First-principles data

According to HSE06, α-BiF3 has a calculated E_gap of 5.79 eV.

At the GW (G0W0@PBEsol) level, LiCs2NF6 in Fm-3m (at 3 GPa) shows a calculated E_gap of 5.07 eV.

At the LDA level, InB3NP3 in Pm (using the GaB3NP3 cell parameters) shows a calculated E_gap of 0.00 eV.

At the WC level, Hf3Se2Te4 in P-3m1 shows a calculated E_gap of 0.00 eV.

At the LDA level, HfPdNiAl in P-6m2 shows a calculated E_gap of 0.00 eV.

According to OFR2, intermetallic Co5Pd3 in R3m (at 10 GPa) has a calculated E_gap of 0.00 eV.

At the PBE0-1/3 level, Mg2Cd4Se2S3Te in Cm (+5.4% shear strain between [100] and [010]) shows a calculated E_gap of 2.97 eV.

According to r²SCAN, Li4SnSiS6 in P1 (+3% uniaxial strain along [100]) has a calculated E_gap of 2.80 eV.

At the GGA-PBEsol level, Al2Rb2Se3S in P1 (at 1 GPa) shows a calculated E_gap of 2.81 eV.

According to r2SCAN+D3(BJ), Pd3SeS5 in R3 (using the Pt3SeS5 cell parameters) has a calculated E_gap of 0.00 eV.

At the HSE06@PBE level, ZnCaSSe in R3m shows a calculated E_gap of 2.57 eV.

At the HSE06 level, Ca5N2SeS in Cm shows a calculated E_gap of 2.23 eV.

According to HSE06, In2GeS in Fdd2 has a calculated E_gap of 0.63 eV.

According to HSE06+D3, CClN in I4mm has a calculated E_gap of 7.12 eV.

According to HSE06, Hf4Pt4TlInSb2 in I-4 has a calculated E_gap of 1.15 eV.

As measured, unstrained SnZnO3 (R-3) has a band gap of 3.7 eV (powder, optical absorption). At the TASK level, ilmenite-type SnZnO3 in R-3 (uniaxial strain ε = -3% along [0001]) shows a calculated E_gap of 3.15 eV.